At the DFT-PBEsol level, AgSbS in Pnma, orthorhombic shows a cell volume per atom of 26 A^3/atom.
According to PET-OMAD-S (machine-learned potential), Au2Y in I4/mmm, tetragonal has a VRH shear modulus G of 43.89 GPa, a Young's modulus (Voigt–Reuss–Hill average) of 115.9 GPa, a C11 of 134.0 GPa, a C12 of 92.24 GPa, a C13 of 78.00 GPa and a C33 of 213.8 GPa.
According to DFT-r2SCAN, MnFe7 in Im-3m, cubic has a cell volume per atom of 12 A^3/atom.
According to HSE06+D3, AlLuBr6 in C2, monoclinic has a theoretical energy gap of 4.7 eV.
At the DFT-r2SCAN level, potassium metatantalate in Amm2, orthorhombic shows a cell volume per atom of 13 A^3/atom. In experiments on KTaO3 (Pm-3m), the volume is 12.69 Å³/atom (298 K, diffraction).
At the DFT-PBEsol level, Ga2Al2Sb3P in Cmm2, orthorhombic shows an isotropic aggregate VP of 4.715 km s⁻¹, a polycrystalline shear wave velocity of 2.675 km s⁻¹ and a θD from elastic constants of 297.1 K.
At the PET-OMat-S (machine-learned potential) level, CaPdCu2 in R3m shows a C44 of 14.73 GPa, a Hill-averaged Poisson ratio of 0.289, an isotropic aggregate VP of 3.809 km s⁻¹, a polycrystalline shear wave velocity of 2.075 km s⁻¹ and a θD from elastic constants of 257.9 K.
According to DFT-r2SCAN, CuAgSrSi2 in I-4m2, tetragonal has a formation energy of -0.3 eV atom⁻¹.